With MACE-MPA-0 (machine-learned potential), we obtain for hexagonal LiO a bulk modulus of 80 GPa. Experiment gives it a bulk modulus of 94.77 GPa (powder, synchrotron XRD in a diamond anvil cell to 57 GPa).

With r²SCAN, we obtain for Pd₃W (Pm-3n, No. 223) a bulk modulus of 242 GPa.

With PET-OMat-S (machine-learned potential), we obtain for AlMn₃Ti₂ (Cmmm, No. 65) a bulk modulus of 133 GPa.

With GGA-PBEsol, we obtain for In₃CuSr (I4mm, No. 107) a bulk modulus of 54 GPa.

With LDA, we obtain for Al₂AsSb (R3m, No. 160) a bulk modulus of 63 GPa.

Calculations on CoV₅ (Cmmm, No. 65) with MEAM (force field) yield a bulk modulus of 161 GPa.

With MACE-MPA-0 (machine-learned potential), we obtain for CuNiMg₂ (Fm-3m, No. 225) a bulk modulus of 73 GPa.

With r2SCAN+D3(BJ), we obtain for SrB₆ (Pm-3m, No. 221) a bulk modulus of 156 GPa.

Calculations on Ni₂CoSi₃ (P4/mmm, No. 123) with SevenNet-0 (machine-learned potential) (remark: doubtful: it relaxed to a cell whose proportions differ from the given one's by over 8%) yield a bulk modulus of 207 GPa.

Calculations on CsGeBiI6 (P-31c) with GGA-PBEsol yield a bulk modulus of 9 GPa.

With WC, we obtain for Ca2MgS3 (P-3m1) a bulk modulus of 66 GPa.

With HSE06, we obtain for GaAlAg₂O₄ (R-3m, No. 166) a bulk modulus of 163 GPa.

With PET-OMAD-S (machine-learned potential), we obtain for Al₄Ga₂P₅As (P3m1, No. 156) a bulk modulus of 79 GPa.

Calculations on Cu₃Fe (I4/mmm, No. 139) (on the lattice of FeIr3) with GGA-PBEsol yield a bulk modulus of 69 GPa.

Calculations on GdGa2Sb (P4/mmm) with SevenNet-l3i5 (machine-learned potential) yield a bulk modulus of 58 GPa.

With MACE-MPA-0 (machine-learned potential), we obtain for MnRh2Pb4 (P4/mmm) (remark: not the ground state) a bulk modulus of 70 GPa.